Compound	Theory	Remark	Cell volume per atom [A^3/atom]	expt.
cubic perovskite BaRuO₃	r2SCAN	doubtful	13.0	BaRuO3 (R-3m): volume = 13.78 Å³/atom (diffraction)
LiF	WC	-	8.3	volume = 8.17 Å³/atom (diffraction)